Compound & Symmetry & Case & Method & Electron work function [eV] & measured \\
\hline
IrFeTa$_{6}$(211) surface & Pm-3 & - & DFT-r2SCAN & 4.1 & - \\
L12 NiPt3 & Pm-3m & (221) surface & DFT-r2SCAN & 5.1 & - \\
hexagonal SnFe$_{3}$(10-10) surface & - & - & DFT-r2SCAN & 4.5 & - \\
MoReSi3 & I4mm & (110) surface & DFT-r2SCAN & 4.6 & - \\
Rh$_{3}$Tm$_{2}$Ge$_{5}$(20-1) surface & C2/c & - & DFT-r2SCAN & 4.3 & - \\
A15 PtMo$_{3}$(111) surface & - & - & DFT-r2SCAN & 4.3 & - \\
NiAs-type titanium monoarsenide(10-12) surface & P6$_{3}$/mmc & - & DFT-r2SCAN & 4.1 & - \\
AlTi$_{2}$HfN(130) surface & Cmcm & - & DFT-r2SCAN & 3.9 & - \\
GaIr$_{2}$(100) surface & P2/m & - & DFT-r2SCAN & 5.2 & - \\
LaCu3 & Cmcm & (010) surface & DFT-r2SCAN & 3.3 & - \\
Ti6GeSi & P-4 & (120) surface & DFT-r2SCAN & 3.6 & - \\
Ti3P4 & R-3m & (0001) surface & DFT-r2SCAN & 5.8 & - \\
tantalum(IV) selenide(0001) surface & P-62c & - & r²SCAN+D4 & 5.5 & TaSe2 (P63/mmc): work function = 5.5 eV (film, 4 layers, in-situ ultraviolet photoemission) \\
Au$_{3}$Y(001) surface & Pmmn & - & DFT-r2SCAN & 4.3 & - \\
HfCoSi & Pnma & (112) surface & DFT-r2SCAN & 4.2 & - \\
IrCa$_{2}$(110) surface & Fm-3m & - & r²SCAN+rVV10 & 2.8 & - \\
delta-Al$_{3}$Ni$_{2}$(01-12) surface & - & NM calculation & DFT-r2SCAN & 4.8 & - \\
Al$_{2}$NiLi(331) surface & Fm-3m & NM calculation & DFT-r2SCAN & 3.6 & - \\
Ta$_{2}$CN(105) surface & I4$_{1}$/amd & - & DFT-r2SCAN & 3.5 & - \\
SrZn5 & P6/mmm & (21-32) surface & DFT-r2SCAN & 3.4 & - \\
Ta2ReAu2 & I4/mmm & (103) surface & r²SCAN+rVV10 & 4.3 & - \\
In$_{2}$Zr$_{3}$C$_{2}$(0001) surface & R-3m & - & DFT-r2SCAN & 4.4 & - \\
Al$_{13}$Cu$_{2}$Ni$_{12}$Ge$_{2}$(0001) surface & P-3m1 & NM calculation & DFT-r2SCAN & 5.0 & - \\
PdTaCu$_{2}$Te$_{4}$(001) surface & P-42m & - & DFT-r2SCAN & 4.8 & - \\